First-principles data

When SrIr2O6 (#12) is calculated with HSE, the calculated band gap is 1.35 eV.
When FeWO4 (P2/c) is calculated with r2SCAN, with independent particles, the film's extinction coefficient k at 193 nm is 1.06 and the film's refractive index n at 193 nm is 1.82.
Experimentally, GeTe (rhombohedral, R3m) has a highest zone-centre phonon of 122 cm⁻¹ (A1 mode, Raman). When germanium telluride (#36) is calculated with r2SCAN+D4, the strongest Raman line above 50 cm⁻¹ is 133 cm⁻¹, the scattering efficiency of the strongest Raman line above 50 cm⁻¹ is 184941 10⁻⁹ per cm and steradian, the scattering efficiency of all the Raman lines above 50 cm⁻¹, longitudinal ones aside is 372574 10⁻⁹ per cm and steradian, the share of the strongest Raman line in the spectrum's area is 50 % and the highest vibration at Γ, without the longitudinal shift is 184 cm⁻¹.
When Ta2CN (#194) is calculated with r2SCAN, from the Fermi surface, the mean plasma frequency is 4.63 eV.
We ran r²SCAN on the (01-12) facet of Sc8C3P4 (#166) and found that its surface energy is 0.90 J/m².
When Cu3Ta7O19 (#11) (temperature: 300) is calculated with Boltzmann equation in r2SCAN+U, the lattice thermal conductivity in its worst direction at 300 K by the Boltzmann equation in r2SCAN+U is 1.46 W/(m K), the mean width of the phonons, as a share of their frequency, in r2SCAN+U at 300 K is 5.5 % and the share of the lattice thermal conductivity that is tunnelling between modes at 300 K by the Boltzmann equation in r2SCAN+U is 42.06 %.
When Tl2SiTe4 (P21/c) is calculated with r2SCAN+rVV10, the density is 6.61 g/cm³, the energy above competing phases is -1 meV/atom and the cohesive energy is 3.02 eV/atom.
When ZnScSe (#129) is calculated with r²SCAN, the contrast of the reflectance between polarisations at 633 nm is 19 points, the mean ε2 of the transitions between bands from 800 to 2500 nm is 24.7, the mean absorption of a small sphere in water from 700 to 1350 nm is 9.4 μm² per μm³ and the mean absorption of a small sphere in water from 400 to 700 nm is 19.9 μm² per μm³.
We ran r²SCAN on the (105) facet of LaCu2Ga8 (#139) and found that its surface energy is 0.89 J/m².
When Zr3WN6 (#36) is calculated with Boltzmann equation in r2SCAN, the share of the lattice thermal conductivity that is tunnelling between modes at 300 K by the Boltzmann equation in r2SCAN is 6.39 %, the ratio of the lattice thermal conductivity in r2SCAN at 300 K in the best direction to that in the worst is 1.7, the lattice thermal conductivity in r2SCAN at 300 K in the worst direction is 4.63 W/(m K), the mean width of the phonons, as a share of their frequency, in r2SCAN at 300 K is 1.7 % and the mean lattice thermal conductivity at 300 K by the Boltzmann equation in r2SCAN is 6.48 W/(m K).
When Pd2TiO6 (C2/m) (temperature: 300) is calculated with r²SCAN, the lattice thermal conductivity in its best direction at 300 K by the Boltzmann equation in r2SCAN is 40.65 W/(m K), the mean lattice thermal conductivity with one isotope of each element at 300 K by the Boltzmann equation in r2SCAN is 22.33 W/(m K), the share of the heat-carrying phonons' scattering that is by four-phonon collisions at 300 K by the Boltzmann equation in r2SCAN is 9.6 %, the free path beyond which half of the heat is carried at 300 K by the Boltzmann equation in r2SCAN is 69.0 nm, the lattice thermal conductivity along a at 300 K by the Boltzmann equation in r2SCAN is 14.83 W/(m K) and the lattice thermal conductivity along b at 300 K by the Boltzmann equation in r2SCAN is 40.65 W/(m K).
Experiment gives GaP (F-43m) a smallest direct gap of 2.74 eV (gap at the Γ point), a band gap of 2.2 eV (surface-barrier photoresponse) and a density of 4130 kg/m³ (cubic -43m). We ran HSE06+D3 on zinc-blende GaP (F-43m) and found that its calculated least direct gap is 3.03 eV, its calculated band gap with spin-orbit coupling is 2.18 eV, its density is 4.24 g/cm³ and its energy above competing phases is -406 meV/atom.